DFT results

Crystal & Space group & Case & Functional & Remark & Result & lab value \\
\hline
MgAlON & Pca21 & - & HSE06 & - & formation energy -2.08 eV per atom & - \\
cubic zirconium platinum phosphide (Zr$_{26}$PtP$_{27}$) & Fm$\bar{3}$m, No. 225 & - & PBEsol & - & formation energy -1.38 eV per atom & - \\
monoclinic silver mercury iodide (Ag$_2$HgI$_2$) & C2/m, No. 12 & (1 0 0) slab & band alignment in G0W0 (on r²SCAN's bands) & about 0.3 eV more on a face of like energy & G0W0 ionization potential 6.22 eV; depth of the G0W0 conduction band minimum below the vacuum level at the most stable surface 4.50 eV & - \\
orthorhombic zirconium titanium nitride (ZrTi$_4$N$_6$) & Cmcm, No. 63 & (0 0 1) slab & PBEsol & - & work function φ 4.18 eV & - \\
monoclinic Pb$_3$SiO$_5$(1 0 1) slab & P2$_1$, No. 4 & - & r2SCAN & - & γ$_{surf}$ 0.30 J/m² & - \\
Ca3Ga3Al & Imm2 & - & r2SCAN & - & mean atomic volume 24.6 Å³/atom & - \\
trigonal Fe$_2$Si (diiron silicide) & P$\bar{3}$m1, No. 164 & (11$\bar{2}$0) slab & r2SCAN & - & γ$_{surf}$ 2.11 J/m² & - \\
tetragonal technetium germanide (Tc$_2$Ge) & I4/mmm, No. 139 & (1 1 2) slab & r2SCAN & - & work function φ 4.50 eV & - \\
hexagonal Sc-Ni-Sn compound ScNiSn & P$\bar{6}$2c, No. 190 & - & r2SCAN & - & formation energy -0.65 eV per atom & - \\
triclinic ordered CuIn$_{0.5}$Al$_{0.5}$Se$_{0.5}$S$_{1.5}$ & P1, No. 1 & - & HSE06 & - & calculated direct gap E$_g$^dir 1.93 eV; calculated band gap with SOC 1.92 eV; crystal density 4.42 g/cm3; signed distance to the hull of all other phases (positive above) 24 meV per atom & - \\
rhombohedral titanium aluminum carbide (TiAl$_8$C$_7$) & R$\bar{3}$m, No. 166 & - & r2SCAN & - & rigidity modulus 122 GPa; Young's modulus 299 GPa & - \\
trigonal Ti$_4$In$_2$CN(10$\bar{1}$0) slab & P$\bar{3}$m1, No. 164 & - & r2SCAN & - & γ$_{surf}$ 1.71 J/m² & - \\
arsenopyrite-type FeAsTe & - & - & r²SCAN+rVV10 & - & static dielectric constant for point-charge screening 30.4 & - \\
rhombohedral HgAsP(01$\bar{1}$5) slab & R3m, No. 160 & - & r²SCAN+rVV10 & may be polar & γ$_{surf}$ 0.52 J/m² & - \\
β-nickel oxalate & - & - & HSE06 & - & mean atomic volume 10.1 Å³/atom & - \\
trigonal Fe-Ni compound Fe$_7$Ni$_2$ & P$\bar{3}$m1, No. 164 & O interstitial & r2SCAN & with a doubt in its output & binding energy of a single interstitial O atom 0.59 eV & - \\
tetragonal cadmium indium aluminum sulfide (CdInAlS$_4$) & I$\bar{4}$, No. 82 & (1 0 0) slab & r²SCAN+rVV10 & - & γ$_{surf}$ 0.70 J/m² & - \\
monoclinic barium gallium oxide (Ba$_8$Ga$_8$O$_{19}$) & C2/m, No. 12 & (0 0 1) slab & r2SCAN & perhaps lowered by a distortion & γ$_{surf}$ 0.98 J/m² & - \\
monoclinic Ag$_2$SiSe$_3$ & P2$_1$/c, No. 14 & - & DD-RSH-CAM with spin-orbit coupling & - & calculated DD-RSH-CAM E$_g$(min. direct) − E$_g$(fundamental) 0.05 eV & - \\
tetragonal Ti-Ta-In compound Ti$_3$TaIn$_2$(0 0 1) slab & P4/mmm, No. 123 & - & the study of adsorption in HSE06+D4 (starting from r²SCAN's structures) & - & OH adsorption energy (HSE06+D4) -1.85 eV; ΔE_Cl* (HSE06+D4) -2.95 eV; E$_{ads}$(Cl) − E$_{ads}$(OH) (HSE06+D4) -1.10 eV & - \\
triclinic Ni-Zn compound Ni$_2$Zn$_{13}$ & P$\bar{1}$, No. 2 & - & r2SCAN & - & mean atomic volume 13.8 Å³/atom & - \\
cubic CaNb$_2$O$_6$ (calcium metaniobate) & Pm$\bar{3}$, No. 200 & - & HSE06 & - & formation energy -2.86 eV per atom & CaNb2O6 (Pbcn): formation enthalpy -2664 kJ/mol (powder, 298.15 K) \\
Sc3SnN2 & P63/mmc & (20-23) surface & r2SCAN & - & γ$_{surf}$ 1.54 J/m² & - \\
cubic Ga$_4$GeS$_4$ & Pa$\bar{3}$, No. 205 & - & r2SCAN & - & calculated direct gap E$_g$^dir 2.39 eV & - \\